In2Sc3Y2N7 (R3m), -1.5% equibiaxial strain in (0001) by HSE → relative change in the (0001) interplanar spacing 0.741 %
ordered BeS0.2Te0.8 (R3m), +2% equibiaxial strain in (10-10) by GGA-PBEsol → computed direct gap Eg,dir 1.670 eV
PdZrGe (P-6m2) by PET-OMat-S (machine-learned potential) → E_f -0.8 eV/atom
L10 CuPd by AM05 → computed energy band gap 0.0 eV [experiment: CuPd (Pm-3m): band gap 0 eV (metallic, no gap)]
Zn2Li2AsP (Cm), under uniaxial strain of +2.4% in the [100] direction by r²SCAN (remark: without LO-TO splitting) → highest phonon wavenumber at q = 0 (without LO–TO splitting) 346 cm^-1
La10PN (P2/m) by HSE → computed energy band gap 0.0 eV
Ir2Ti2Ba (I4/mmm) by GGA-PBEsol → wavenumber of the lowest-lying optical phonon at the Brillouin zone centre (negative if imaginary) 96.59 cm^-1
YSeF (P-6m2) by GGA-PBEsol → average ε∞ 6.788, mean long-wavelength refractive index 2.605